| compound | symmetry | case | observed | method | remark | result |
|---|---|---|---|---|---|---|
| Hg1 Mg1 O4 Zn2 | P3m1 | (11-20) surface, 5.0 Å slab | - | DFT-r2SCAN | - | electron affinity χ 4.34 eV |
| AuCu3-type YSn3 | Pm-3m | (111) surface, 5.4 Å slab | - | WC | doubtful: it includes the strain energy of another functional's geometry | E_surf 0.66 J m-2 |
| Al1 Au2 Mn1 | Fm-3m | - | saturation moment per atom 1.05 μB (L21, spontaneous magnetisation at 4.2 or 5 K) | DFT-PBEsol | - | net spin moment 0.96 Bohr magnetons per atom |
| AlGa2N3 | Fmm2 | sheet, 2 layers | - | PBEsol0 | - | valence band maximum below the vacuum level 6.56 eV |
| Lu1 Ru1 S2 | R-3m | (11-20) surface, 3.9 Å slab | - | DFT-PBE | - | work function 4.02 eV |
| Ni1 Pt2 Te3 | C2/m | (100) surface, 8.3 Å slab | - | PW91 | - | electronic DOS in a window of about ±0.2 eV centered on the Fermi energy 0.545 states/eV per atom |
| Ni3Si | Pm-3m | Mn substituting for Ni, 1 in 24 | - | DFT-PBEsol | - | electronic DOS in a window of about ±0.4 eV centered on the Fermi energy 0.559 states/eV per atom; degree of spin polarisation around E_F -16.53 %; total spin magnetic moment of the cell 4.168 μ_B; largest local magnetic moment (spin contribution) 2.767 μ_B |
| Ni1 Pd1 Si2 | Pmn21 | - | - | revPBE | doubtful: it includes the strain energy of another functional's geometry | formation energy per atom -0.39 eV/atom |
| In4 S1 Se3 | Pm | - | - | r2SCAN+rVV10 | - | CBM effective mass 0.13 m_e |
| Al3 Cu1 | C2/m | Sn(Al) (next to 8 Al and 4 Cu), site fraction 1/27 | - | RPBE | - | electronic DOS in a window of about ±0.4 eV centered on the Fermi energy 0.340 states/eV per atom |
| Al1 Cu2 In1 O4 | P-1 | Zn(Al), site fraction 1/4 | - | DFT-PBE | - | ΔE_sub 3.98 eV |
| MgSiAs2 (magnesium silicon arsenide) | - | film with its surfaces parallel to the (11-20) planes, ≈10-Å-thick layer with the outermost As substituted by Sb, indices in the ordered crystal's lattice basis | - | DFT-PBE | - | valence band maximum below the vacuum level 4.53 eV |
| Au4 Cu1 | C2/m | (001) surface, 11.7 Å slab | - | DFT-PBEsol | - | work function 5.26 eV |
| Al3 Co1 Ni2 | Cmmm | (100) surface, 4.0 Å slab | - | DFT-PBE | - | electronic DOS in a window of about ±0.2 eV centered on the Fermi energy 0.802 states/eV per atom |
| Pb2 S1 Se1 | P4mm | (110) surface, 18.4 Å slab | - | DFT-PBEsol | - | mean nearest-neighbour (NN) spacing 2.824 Å; extent of the slab's atomic coordinates along the surface normal 15.02 Å; minimum distance between any two atoms 2.724 Å |
| As5 Mo2 P1 Ta2 W2 | Cm | - | - | RPBE | doubtful: it includes the strain energy of another functional's geometry | formation energy referenced to the Amm2 phases of TaWMoP3 and TaWMoAs3 10.60 meV atom⁻¹ |
| Al1 As2 Ga2 P1 | Pm | - | - | DFT-PBEsol | - | atomic volume 21.9 A^3/atom |
| Mg1 Te2 Zn1 | P3m1 | As(Te) (site 5 of 6), 16.7% As doping | - | DFT-PBEsol | doubtful | total spin magnetic moment of the cell 0.183 μ_B; largest local magnetic moment (spin contribution) 0.070 μ_B |
| LuBiV2O8 | I-4 | - | - | DFT-PBEsol | - | density ρ 7.131 g/cm3; mean nearest-neighbour (NN) spacing 1.833 Å; lattice constant a 5.037 Å; lattice constant c 11.27 Å; mean nearest-neighbour (NN) distance of bismuth for a coordination number of 8 2.419 Å; mean nearest-neighbour (NN) distance of lutetium for a coordination number of 8 2.333 Å |
| SiC7 | P-42m | neutral Si vacancy, under -1% of biaxial strain in the (001) plane, 32-atom cell | - | RPBE | - | total spin magnetic moment of the cell 2 μ_B; largest local magnetic moment (spin contribution) 0.228 μ_B |
| ilmenite-type cadmium metastannate | - | neutral V(O), relative to the pure elements, supercell of 30 atoms | - | DFT-PBE | - | ΔE_f 3.32 eV |
| Al2 Ni1 Ru1 | P4/mmm | Pd(Ru), 25% Pd doping | - | optB88-vdW | - | electronic DOS in a window of about ±0.4 eV centered on the Fermi energy 0.329 states/eV per atom |
| Cu1 O2 Sn1 | P4/nmm | (100) surface, 3.8 Å slab | - | revPBE+D3(BJ) | - | work function 4.34 eV |
| Al1 Ga3 P4 | P-43m | Sn(Ga), site fraction 1/12 | - | MACE-MPA-0 (machine-learned potential) | - | ΔE_sub 1.04 eV |
| Pb1 Pd1 Sr4 | Pmn21 | (100) surface, 8.0 Å slab | - | DFT-r2SCAN | doubtful: it includes the strain energy of another functional's geometry | E_surf 0.45 J m-2 |
| TiSSe | P-3m1 | sheet, 2 layers | - | DFT (LDA) | doubtful: it includes the strain energy of another functional's geometry | cleavage energy 0.28 J m-2 |
| hcp Al | P63/mmc | (10-10) surface, 12.4 Å film | - | DFT-PBEsol | - | electronic DOS in a window of about ±0.4 eV centered on the Fermi energy 0.472 states/eV per atom |
| Lu1 O7 Sc1 Si2 | C2 | Cd(Sc), site fraction 1/4 | - | DFT-PBE | - | total spin magnetic moment of the cell 1 μ_B; largest local magnetic moment (spin contribution) 0.108 μ_B |
| ScGaZnO4 | R3m | Cd substituting for Sc, 1 in 4 | - | WC | - | calculated widest band gap in the vicinity of the Fermi level 1.998 eV; calculated HOMO-LUMO gap 0.000 eV |
| InAs (indium(III) arsenide) | - | - | shear modulus 29.5 GPa (isotropic average of measured elastic constants), Young's modulus 74 GPa, C11 84.4 GPa (cubic), C12 45.3 GPa (cubic ZnS structure), C44 39.59 GPa (zinc blende, 300 K), Poisson's ratio 0.3 | PBE+D3 | doubtful | VRH shear modulus G 23.37 GPa; E_Hill 60.73 GPa; second-order elastic constant C11 70.70 GPa; second-order elastic constant C12 40.28 GPa; second-order elastic constant C44 31.17 GPa; ν_H 0.299 |
| Mg5 S6 Zn1 | Cmmm | - | - | DFT-PBEsol | - | lattice constant a 5.155 Å; b lattice parameter 15.45 Å; lattice constant c 5.155 Å |
| Ge2 Sc2 Se5 | P-3m1 | - | - | DFT (LDA) | - | formation energy per atom -1.03 eV/atom |